Calculations on trigonal TiSn2S6 (space group P-3m1, #164) ((0001) in-plane biaxial strain of +0.8%) with PBE+D3(BJ) yield a strain normal to the (0001) plane of -0.579 %. Calculations on Fe2PtNi (space group Pmmm) with PET-OMat-S (machine-learned potential) yield a bulk modulus of 175 GPa. With MACE-MPA-0+D3(BJ) (machine-learned potential), we obtain for CdCl2-type NiCl2 (space group R-3m) (-1.5% biaxial strain in the (0001) plane) (remark: without LO-TO splitting) a highest zone-center phonon of 261 cm⁻¹. With PBEsol, we obtain for SnCd3Zn4O8 (space group Cm) a hole mass (harmonic mean over directions) of 0.993 m_e. With PBE, we obtain for hexagonal magnesium telluride (space group P6_3mc, #186) (pressure: 4.5 GPa) a change in volume of -10.03 %. Calculations on AgPO3 (space group R3m) with PBE yield a hole mass (harmonic mean over directions) of 3.447 m_e. Calculations on monoclinic Si3CGe2 (space group Cm, #8) ((010) in-plane biaxial strain of +1%) with GFN1-xTB (tight binding) yield a theoretical band gap of 0.0 eV. With r2SCAN, we obtain for triclinic Mg2Zn2Si4P3N5 (space group P1, #1) (+2% [100] uniaxial strain, lateral dimensions fixed) a theoretical band gap of 2.3 eV. Calculations on monoclinic SnSi2C3 (space group Cm, #8) with PBEsol yield a density of 3.755 g/cm³, a mean distance to the nearest neighbour of 1.772 Å, a lattice constant a of 21.06 Å, a lattice constant b of 2.639 Å, a lattice constant c of 6.927 Å and a β of the conventional cell of 104.3 °. With HSE06@PBE, we obtain for rhombohedral potassium metatantalate (space group R-3, #148) a theoretical band gap of 6.4 eV. In experiments on KTaO3 (perovskite), the band gap is 3.5 eV (indirect). Calculations on fluorite-type silicon(IV) oxide with non-SCC DFTB (tight binding) yield an energy relative to the P43212 structure of 1594 meV/atom. With PBEsol, we obtain for rhombohedral PbHgSSe (space group R3m, #160) (pressure: 3 GPa) a theoretical smallest direct gap of 0.821 eV. Calculations on trigonal TiSiC2 (space group P3m1, #156) (P3m1 ordering, 38% unlike pairs) with PBEsol yield a hole mass (harmonic mean over directions) of 1.820 m_e and an energy relative to the P63mc order of -5.426 meV/atom. Calculations on rhombohedral CuZnPb2O6 (space group R3, #146) with PBE yield a volume of 13 Å³ per atom. With MS2, we obtain for orthorhombic elemental selenium (space group Pmma, #51) a density of states within about 0.2 eV of the Fermi level of 0.495 states/eV per atom. Calculations on trigonal Ga2InPSb2 (space group P3m1, #156) with PBEsol yield a theoretical band gap of 0.0 eV. Calculations on rhombohedral perovskite rubidium germanium triiodide ((10-10) in-plane biaxial strain of +1.5%) with HSEsol yield a theoretical smallest direct gap of 0.682 eV. With revPBE, we obtain for rhombohedral RbAuC2N2 (space group R-3, #148) ((0001) in-plane biaxial strain of -0.8%) an energy relative to the unstrained cell of 0.088 meV/atom and a mean in-plane stress, positive in tension of -0.067 GPa. With r2SCAN, we obtain for Ag2Cu3InSn2 (space group Pm) (at 1.5 GPa) a density of states within about 0.2 eV of the Fermi level of 0.322 states/eV per atom. Calculations on monoclinic TaMo3CN (space group Cm, #8) ((001) in-plane biaxial strain of +1.5%) with r2SCAN yield a theoretical band gap of 0.0 eV. Calculations on HfMoN2 (space group P-6m2) with LDA yield a density of states within about 0.2 eV of the Fermi level of 0.647 states/eV per atom. With r2SCAN, we obtain for monoclinic TaNb2P3 (space group Cm, #8) a formation energy of -1.1 eV per atom. Calculations on ZB gallium monoarsenide with bond-order (force field) yield a shear modulus (Hill average) of 40.84 GPa, a Young's modulus (Hill average) of 103.8 GPa and an energy relative to the wurtzite structure of 0.00 meV/atom. In experiments on it, the shear modulus is 46.6 GPa and the Young's modulus is 119 GPa (single crystal). Calculations on hexagonal zinc monoselenide (space group P6_3/mmc, #194) with PBE+D3(BJ) yield a volume of 19 Å³ per atom. Measurements on ZnSe (F-43m) find a volume of 22.76 Å³/atom (diffraction).